Calculated properties

[DFT-PBE] ordered Si0.5Ge0.5 (P1), Al-for-Si substitution (Al_Si) (site 3 of 6), 1 in 12: energy of substitution = 0.5 eV
[vdW-DF-cx] tantalum(IV) carbide (P63mc), P-for-Ta substitution (P_Ta) (site 2 of 2), 1 in 16 (remark: doubtful: it includes the strain energy of another functional's geometry): energy of substitution = 1.1 eV
[DFT-PBEsol] CoF2 (P42/mnm), In substituting for Co, 1 in 8: unit-cell edge length a = 4.712 Å, unit-cell parameter c = 3.205 Å, mean dopant–neighbour distance over the 6 closest atoms = 2.088 Å, change in average atomic volume = 3.814 %
[DFT-PBEsol] potassium bismuthate (R-3c): volume = 15 Å³/atom
[DFT-PBEsol] (110) ordered Rb0.5Na0.5F surface (P4/mmm), 5.3 Å film: γ_surf = 0.1 J/m^2
[DFT-r2SCAN] V2RhCoGe2 (Pmn21): volume = 13 Å³/atom
[r2SCAN+rVV10] chalcopyrite magnesium silicon arsenide: volume = 23 Å³/atom
[DFT-PBE] (0001) Re2Cr surface (P-3m1), 6.6 Å film (remark: doubtful): average distance from each atom to its closest neighbor = 2.578 Å, slab thickness d between the centres of the outermost atoms = 4.082 Å, shortest interatomic distance d_min = 2.578 Å
[DFT-r2SCAN] vacancy-ordered double perovskite cesium chlorostannate (Fm-3m): computed E_g^dir = 3.203 eV; vs experimental value: optical gap = 4.89 eV (powder, diffuse reflectance)
[PBE+D3(BJ)] W2S3Te (P3m1), neutral Te interstitial, 24-atom cell: largest displacement magnitude among host-lattice atoms = 1.107 Å
[DFT (LDA)] BiSb3Se2Te4 (Cm), two-dimensional structure, 2 layers: E_vac − E_CBM = 4.7 eV
[DFT-PBEsol] Si2CGe (P3m1), neutral Ge vacancy (V_Ge) (site 2 of 3), 36-atom cell: average outward breathing displacement of the defect's nearest neighbours = -0.563 Å, largest displacement magnitude among host-lattice atoms = 1.628 Å